Calculated properties

Within r2SCAN+D4, the (110) surface plane of zinc-blende cadmium(II) telluride (F-43m, No. 216) (t_film = 14.0 Å) is found to have an E_vac − E_VBM of 5.5 eV. Measurements on it find an ionisation energy of 5.8 eV ((110) face).
Within rSCAN, a sheet of GeC (P63/mmc) (5 layers) is found to have an E_vac − E_VBM of 5.2 eV.
Within HSE06@PBE, the (001) surface plane of magnesium dicarbide (MgC2) (I4/mmm, No. 139) (t_film = 14.1 Å) is found to have a computed minimum vertical band gap of 3.735 eV.
A (0001)-oriented film of metallic lead (Pb) (thickness of about 15 Å, with substitution of the outermost Pb by Sb) was studied in PBEsol, where its electronic density of states near the Fermi level (within about 0.2 eV) equals 0.628 states/eV per atom.
NbMoSe4 (P-6m2, No. 187) was studied in GFN1-xTB (tight binding), where its electronic density of states near the Fermi level (within about 0.4 eV) equals 0.553 states/eV per atom.
The (010) surface plane of titania (TiO2) (Pnma, No. 62) (t_film = 7.5 Å) was studied in PBE, where its E_vac − E_VBM equals 7.7 eV. In experiments on TiO2 (phase not stated), the ionisation energy is 7.3 eV.
Within PBE, Al2Sc2InYN6 (C2, No. 5) is found to have a heat of formation of -1.1 eV/atom.
Substitutional nitrogen on the oxygen site in quartz-type germanium oxide (16.7% N-doped) was studied in PBEsol, where its lattice parameter c equals 5.688 angstrom.